beryllium nitride (Be3N2) (No. 206)
functional: r²SCAN+rVV10
average volume per atom: 6.7 Å^3/atom
lab value: volume = 6.75 Å³/atom (diffraction)

Ni2VO4 (No. 65)
functional: r²SCAN+U
average volume per atom: 10.4 Å^3/atom

SnNbO3 (No. 15)
functional: r²SCAN+rVV10
average volume per atom: 14.5 Å^3/atom

Cu3WSe5 (No. 143)
functional: r²SCAN+rVV10
average volume per atom: 20.3 Å^3/atom

BaYNiO4 (No. 12)
functional: r²SCAN+U
average volume per atom: 13.4 Å^3/atom

BiSb2Se5 (No. 12)
functional: r²SCAN+rVV10
average volume per atom: 28.3 Å^3/atom

AsSe2 (No. 2)
functional: r²SCAN+rVV10
average volume per atom: 26.2 Å^3/atom

WFe3Ge4 (No. 146)
functional: r²SCAN+rVV10
average volume per atom: 13.8 Å^3/atom

Ti2Ga2N (No. 164)
functional: r2SCAN meta-GGA
average volume per atom: 13.9 Å^3/atom

AgInO(AsO4) (No. 2)
functional: r2SCAN meta-GGA
average volume per atom: 13.3 Å^3/atom

Ba3Ni2P4 (No. 92), non-spin-polarized
functional: r2SCAN meta-GGA
average volume per atom: 22.7 Å^3/atom

HfWO4 (No. 119)
functional: r2SCAN meta-GGA
average volume per atom: 13.2 Å^3/atom